Simulation summary

r2SCAN+D3(BJ) gives SiH₃I in Cmc2₁, orthorhombic (at p = 4 GPa) an atomic volume of 15 A^3/atom. Experiment gives SiH3I (P21/c) at ambient pressure a volume of 19.59 Å³/atom (diffraction).
DFT (PBEsol) gives Ba₂SnPbO₆ in R3, rhombohedral an atomic volume of 17 A^3/atom.
HSE06 hybrid DFT gives Zr3Ti3Ge2As in P-62m (+1% biaxial strain in the (0001) plane) an atomic volume of 18 A^3/atom.
r2SCAN meta-GGA gives LiYPdGe in F-43m an atomic volume of 17 A^3/atom.
PET-OMat-S (machine-learned potential) gives Sr₂K₂NiO₂Se₂ in I4/mmm, tetragonal an atomic volume of 22 A^3/atom.
r2SCAN meta-GGA predicts that ordered Zn₂Ta₀.₅Nb₀.₅N₃ in Cm, monoclinic has an atomic volume of 13 A^3/atom.
r2SCAN meta-GGA gives Fr₂NaGaCl₆ in Fm3̄m, cubic an atomic volume of 29 A^3/atom.
rMS-RPBEl predicts that K₂YbCl₄ in I4/mmm, tetragonal has an atomic volume of 34 A^3/atom.
HSE06 hybrid DFT gives La2Pd2ZnHgGa4 in C222 an atomic volume of 20 A^3/atom.
HSE06 hybrid DFT gives Au₃CuAg₂ in C2/m, monoclinic an atomic volume of 17 A^3/atom.
CHGNet 0.3.0 (machine-learned potential) gives BeCdO2 in I-42d (at 12 GPa) an atomic volume of 10 A^3/atom.
rVV10 gives silicon ditelluride (SiTe₂) in Ibam, orthorhombic (-1.5% equibiaxial strain in (001)) an atomic volume of 34 A^3/atom.
r2SCAN+SOC gives Zr2S in P63/mmc (-0.75% uniaxial strain along [0001]) an atomic volume of 20 A^3/atom.
HSE03 predicts that Sc₂PdCu₂ in I4/mmm, tetragonal has an atomic volume of 16 A^3/atom.
DFT (PBEsol) predicts that In₄BSb₅ in R3m, rhombohedral has an atomic volume of 31 A^3/atom.
DFT (PBEsol) predicts that RbAsCl₃F in P1, triclinic has an atomic volume of 30 A^3/atom.
rev-vdW-DF2 gives CdI2-type hafnium diselenide (uniaxial strain ε = -1.5% along [112̄0]) an atomic volume of 25 A^3/atom.
r2SCAN+SOC gives CsSrTlCl6 in P312 an atomic volume of 38 A^3/atom.
HISS predicts that Mn₂VO₄ in C2/m, monoclinic (remark: not the ground state) has an atomic volume of 12 A^3/atom.
r2SCAN+D4 gives BaGa2O4 in Ama2 an atomic volume of 16 A^3/atom.
r2SCAN+D3(BJ) gives HfSnPt2Se8 in P2/m (+1.2% uniaxial strain along [100]) an atomic volume of 24 A^3/atom.
DFT-LDA predicts that ordered Si₀.₅Ge₀.₅ in Fmmm, orthorhombic (at p = 3 GPa) has an atomic volume of 21 A^3/atom.
r2SCAN+D3(BJ) predicts that ordered Ge₀.₅Si₀.₅C in P6̄m2, hexagonal (at p = 6 GPa) has an atomic volume of 13 A^3/atom.
PET-MAD-S 1.6 (machine-learned potential) gives Sc₄BiAs₂Te in Cmmm, orthorhombic an atomic volume of 23 A^3/atom.